compound  symmetry  system  method  remark  result  experiment
γ-CuBr  -  -  B3LYP  -  computed minimum direct band gap 2.35 eV  band gap 3.05 eV (zinc blende, 298 K)
CaZnOS  P6$_{3}$mc, no. 186  -  RPBE  -  a-axis lattice constant 3.819 angstrom; c 11.677 angstrom  a = 3.757, c = 11.404 Å
dimorphite (As$_{4}$S$_{3}$)  -  -  r²SCAN0  -  elastic stiffness constant C$_{33}$ 7.6 GPa; elastic stiffness constant C$_{44}$ 4.1 GPa; elastic stiffness constant C$_{66}$ 3.5 GPa  -
CsCuZrS$_{3}$  Cmcm, no. 63  -  rev-vdW-DF2  -  a-axis lattice constant 3.768 angstrom; b-axis lattice constant 15.291 angstrom; c 9.807 angstrom  a = 3.781 Å (single crystal, 293 K, single-crystal X-ray diffraction, on the paper's own axes)
chalcopyrite AgGaSe$_{2}$  -  -  r²SCAN  -  a-axis lattice constant 6.013 angstrom; c 11.008 angstrom  a = 5.985, c = 10.9 Å (chalcopyrite, 298 K)
SrGa$_{2}$S$_{4}$  Fddd, no. 70  at the r²SCAN equilibrium geometry  r²SCAN with independent particles and HSE06's gap, at 589 nm  -  index of refraction (n) 2.28; n$_{max}$ − n$_{min}$ 0.148  -
rock-salt YbS  -  -  SCAN  -  elastic stiffness constant C$_{33}$ 191 GPa; elastic stiffness constant C$_{44}$ 40.6 GPa; elastic stiffness constant C$_{66}$ 40.6 GPa  -
ZrGeTe$_{4}$  Cmc2$_{1}$, no. 36  -  vdW-DF-cx  -  computed E$_{gap}$ 0.1 eV  band gap 0.5 eV (photoresponse onset)
HfAu$_{2}$  I4/mmm, no. 139  -  optB88-vdW  -  volume per atom 19 Å^3/atom  -
cotunnite-type SrH2  Pnma  -  B3LYP  -  computed E$_{gap}$ 4.9 eV  -
DyFeO3  Pnma  -  revPBE+D3  of the electrons alone, at long wavelengths  index of refraction (n) 3.34; n$_{max}$ − n$_{min}$ 0.206  size of the birefringence 0.034 (orthorhombic perovskite, at 633 nm)
blue gold (AuIn$_{2}$)  -  -  BLYP  -  elastic stiffness constant C$_{33}$ 48.3 GPa; elastic stiffness constant C$_{44}$ 11.6 GPa; elastic stiffness constant C$_{66}$ 11.6 GPa  -
CsBi$_{4}$Te$_{6}$  C2/m, no. 12  -  PBE0  -  computed E$_{gap}$ 1.4 eV  band gap 0.1 eV (approximate value)
A15 Nb$_{3}$Sn  -  -  PET-OMat (a learned potential that was trained on PBE), at its own relaxed structure and not DFT's  -  volume per atom 19 Å^3/atom  volume 18.64 Å³/atom (diffraction)
α-Cd$_{3}$P$_{2}$  P4$_{2}$/nmc, no. 137  -  r²SCAN  -  crystal cohesive energy 2.15 eV per atom  -
alpha-V$_{2}$O$_{5}$  -  -  BLYP  it relaxed far from the starting structure  a-axis lattice constant 3.597 angstrom; b-axis lattice constant 11.529 angstrom; c 5.567 angstrom  a = 3.564, b = 11.512, c = 4.368 Å (292 K, diffraction, on the paper's own axes)
InAlP2  I-42d  -  revPBE  -  volume per atom 24 Å^3/atom  -
LiAl(PO4)(OH)  P-1  -  LDA  -  ΔE$_{f}$ -2.7 eV per atom  -
Mg$_{2}$Cu  Fddd, no. 70  -  RPBE  -  volume per atom 19 Å^3/atom  volume 18.22 Å³/atom (diffraction)
Ca$_{2}$Fe$_{2}$O$_{5}$  Pnma, no. 62  -  LAK  in its own antiferromagnetic order  total magnetic moment per atom 0.0 μB per atom  -
B2 RuAl  Pm-3m, no. 221  -  PBE+D3  -  ΔE$_{f}$ -0.7 eV per atom  formation enthalpy -120 kJ/mol, or -0.64 eV/atom
rock-salt ZrC  Fm-3m  -  r²SCAN0  -  volume per atom 13 Å^3/atom  volume 12.98 Å³/atom (298 K, diffraction)
BaV6O11  P63/mmc  -  BEEF-vdW  -  ΔE$_{f}$ -2.5 eV per atom  -
MgAl2O4 spinel  Fd-3m  -  PBEsol, harmonic, on the crystal relaxed again in that  without LO-TO splitting  ω$_{max}$(Γ) 742 1/cm  highest zone-centre phonon 782 cm⁻¹ (cubic spinel, single crystal, Raman spectroscopy)